Calculated properties

crystal; symmetry; case; theory; remark; result; measured
Co10InNi2Rh3; Pm; -; DFT-PBEsol; -; E_form 0.11 eV per atom; -
La2MgNi3Sb4; P-4m2; point defect Sb_i⁰, vs. pure elements, 30 atoms/cell; DFT-HSE06; doubtful: it includes the strain energy of another functional's geometry; formation energy E_f 2.85 eV; -
BiF5Ni; C2/c; point defect O_F (site 1 of 3), 1 of 20 replaced; PBEsol+DMFT; not the ground state; "maximum PM-phase persistent d-shell moment 1.928 Bohr magnetons; largest instantaneous d-electron local moment 1.946 Bohr magnetons"; -
As2AuHf6; P-62m; -; MACE-MPA-0 (machine-learned potential); -; average volume per atom 19.7 Å³ per atom; -
FeCo3Ga2; P4/mmm; Cu substituting for Fe, 1 in 4; DFT-r2SCAN; doubtful: the cells may be in different spin or electronic states, so their differences needn't come from the stated change; substitutional energy 1.43 eV; -
thortveitite-type scandium pyrogermanate; -; point defect Y_Sc, 1 of 6 replaced; r²SCAN+rVV10; -; "theoretical largest Eg near the Fermi energy 4.923 eV; theoretical energy separation between the highest filled and lowest empty states 4.923 eV"; -
C4Ge4Si3Sn5; Cm; -; DFT (LDA); doubtful: it includes the strain energy of another functional's geometry; mixing energy relative to Si2CGe and Sn2CGe in the Pmc21 structure -37.21 meV/atom; -
Pb5Se7Sn2; Immm; point defect V_Se⁰ (site 4 of 4), supercell size: 28 atoms; r²SCAN+rVV10; -; theoretical energy separation between the highest filled and lowest empty states 0.000 eV; -
AgI2Tl; I4/mcm; (100) surface plane, 8.2 Å thick film; DFT-r2SCAN; -; electron affinity 4.13 eV; -
AlIn2Sc5; Fmmm; point defect Zn_Al, 1 of 4 replaced; DFT-HSE06; -; density of electronic states g(E) within roughly 0.4 eV on either side of the Fermi level 0.727 states/eV per atom; -
ScAg8; I4/mmm; (110) surface, 12.2 Å film; PET-OMat-S (machine-learned potential); -; surface energy 0.75 J/m²; -
Sr4Sb2O; I4mm; -; MACE-MPA-0 (machine-learned potential); doubtful; average volume per atom 31.0 Å³ per atom; -
AlIn2PSb2; Cm; point defect Mg_Al (next to 2 P and 2 Sb), 1 of 6 replaced; DFT-HSE06; -; "theoretical largest Eg near the Fermi energy 0.755 eV; theoretical energy separation between the highest filled and lowest empty states 0.000 eV"; -
Au3Ge4La2Pd; P4mm; point defect Pt_Au (5-fold site), 1 of 12 replaced; DFT-HSE06; -; density of electronic states g(E) within roughly 0.4 eV on either side of the Fermi level 0.319 states/eV per atom; -
H16Mg7Ti; Fm-3m; point defect Ti_i⁰, vs. pure elements, 24 atoms/cell; DFT-r2SCAN; -; formation energy E_f 1.37 eV; -
CdZn2STe2; P3m1; (11-20) surface, 8.5 Å film; Stillinger-Weber (force field); -; surface energy 0.77 J/m²; -
BiSb3Te6; Imm2; (010) surface plane, 12.6 Å thick film; DFT-HSE06; doubtful: it includes the strain energy of another functional's geometry; surface energy -0.16 J/m²; -
PtTa; P4/nmm; (110) surface plane, 11.8 Å thick film; SCAN+rVV10; -; work function 4.94 eV; -
MgRh2Zn2; -; (100) slab, thickness: approx. 14 Å, indexing: ordered cell, substitution: In for outermost Zn; DFT-HSE06; -; theoretical band gap Eg 0.00 eV; -
Ge3Te4; R-3m; point defect Co_Ge (site 1 of 2), 1 of 12 replaced; HISS; -; density of electronic states g(E) within roughly 0.4 eV on either side of the Fermi level 0.372 states/eV per atom; -
C4Nb2TaTi; P4/mmm; -; DFT-PBEsol; -; density of electronic states g(E) within roughly 0.4 eV on either side of the Fermi level 0.342 states/eV per atom; -
Al5Ni4Ru; C2/m; (100) surface plane, 11.8 Å thick film; DFT-r2SCAN; -; work function 4.34 eV; -
calcium copper oxychloride; I4/mmm; (100) surface plane, 3.8 Å thick film; DFT-HSE06; -; theoretical band gap Eg 0.00 eV; bulk Ca2CuO2Cl2 (I4/mmm): band gap 2.0 eV (single crystal, 77 K, scanning tunnelling spectroscopy)
B4Co3Fe4Ni; Amm2; point defect Ru_Fe (site 2 of 3), 1 of 12 replaced; DFT-r2SCAN; -; "density of electronic states g(E) within roughly 0.4 eV on either side of the Fermi level 0.549 states/eV per atom; spin polarization ratio near the Fermi energy -47.90 %; total spin magnetic moment of the cell 40.23 Bohr magnetons; highest spin moment of any atom 2.643 Bohr magnetons"; -